Simulation summary

Formula  Symmetry  Case  lab value  Theory  Remark  Result
SrZr2Pt2  I4/mmm  -  -  r²SCAN  -  ΔH_f -0.91 eV/atom
tetragonal AlCuIr2  No. 99  fixed Ag2CuAl cell  -  LDA  -  N(E) within ~0.2 eV of E_F 0.930 states/eV per atom; mean carrier speed at the Fermi energy 3.028 10⁵ m/s
Sc2PN  P4/mmm  at 3 GPa  -  HSE  -  lowest zone-centre optic mode frequency (negative when imaginary) -191.9 1/cm
AuBiO2  C2/m  -  -  r2SCAN+D4  -  ΔH_f -0.80 eV/atom
rhombohedral LaRbO2  No. 166  -  volume = 19.82 Å³/atom (diffraction)  GGA-PBEsol  -  average volume per atom 19.3 Å³/atom
monoclinic Ga3AlGeSb2Te  No. 8  -  -  MACE-MPA-0 (machine-learned potential)  -  average volume per atom 28.6 Å³/atom
InGeO3  P-31m  -  -  r2SCAN+rVV10  -  average volume per atom 14.6 Å³/atom
tetragonal Hg2GeSiAs4  No. 82  uniaxial [001] strain of +1%  -  r²SCAN  -  unit-cell parameter a 5.920 Å; unit-cell edge length c 11.32 Å; D_calc 6.706 g cm⁻³; nearest-neighbor distance averaged over all atoms 2.455 Å; shortest Ge–neighbor distance in the first coordination shell 2.458 Å; distance from Ge to its farthest first-shell neighbor 2.458 Å
monoclinic WNbTa4  No. 12  -  -  GGA-PBEsol  -  N(E) within ~0.2 eV of E_F 1.120 states/eV per atom
trigonal NbZnF6  No. 149  15 GPa  -  rSCAN  -  N(E) within ~0.2 eV of E_F 1.198 states/eV per atom
Mg3Hf2ZrIr3Al3  Imm2  -  -  PET-OMAD-S (machine-learned potential)  -  isotropic aggregate V_S 2.227 km/s; elastic Debye temperature θ_D 293.6 K
trigonal Sn2ZrS3Se3  No. 156  fixed ZrPt2S3Se3 cell  -  HSE06+D3(BJ)  doubtful: the gap is so narrow that the bands may be crossed or inverted  calculated E_g^dir 1.325 eV
β1-AlCu3  No. 225  uniaxial [111] strain of -0.75%  -  GGA-PBEsol  -  N(E) within ~0.2 eV of E_F 0.265 states/eV per atom; mean carrier speed at the Fermi energy 11.74 10⁵ m/s; elastic strain energy 0.600 meV/atom; uniaxial stress σ (positive in tension) -2.222 GPa
Cs3TaS4  I-43m  -  -  DD-RSH-CAM  -  calculated band gap E_g 4.95 eV
Zn2SeTe  P3m1  -  -  PET-MAD-S 1.6 (machine-learned potential)  without LO-TO splitting  top zone-centre optical mode 234 1/cm
zinc-blende Si0.5Ge0.5  -  (111) in-plane biaxial strain of +2.4%  -  GGA-PBEsol  -  elastic strain energy 14.09 meV/atom; ⟨σ_∥⟩ (tension positive) 4.243 GPa
monoclinic RuPSe  No. 14  -  -  GGA-PBEsol  -  average volume per atom 16.0 Å³/atom
tetragonal Ag5Zn  No. 123  -  -  LDA  -  average volume per atom 15.6 Å³/atom
orthorhombic AlPS4  No. 23  -  -  r2SCAN+D3(BJ)  -  calculated band gap E_g 2.82 eV
tetragonal Ni3Mo  No. 139  fixed MoPt3 cell  -  SCAN+rVV10  -  N(E) within ~0.2 eV of E_F 0.820 states/eV per atom; mean carrier speed at the Fermi energy 2.645 10⁵ m/s; spin polarization near E_F 14.75 %; largest single-site spin moment (m_max) 0.343 μ_B
hexagonal LuC8  No. 191  -  -  MACE-MPA-0 (machine-learned potential)  without LO-TO splitting  top zone-centre optical mode 1274 1/cm
cubic InAuMg  No. 216  -  -  r²SCAN  -  average volume per atom 22.4 Å³/atom
Ag2ZnSiS4  Pmn21  +1% biaxial strain in the (001) plane  unstrained Ag2ZnSiS4 (monoclinic, Pc): band gap = 3.28 eV (direct)  LDA  -  calculated E_g^dir 1.149 eV
tetragonal Zn3AgZr4  No. 123  -  -  PET-OMat-S (machine-learned potential)  -  average volume per atom 19.0 Å³/atom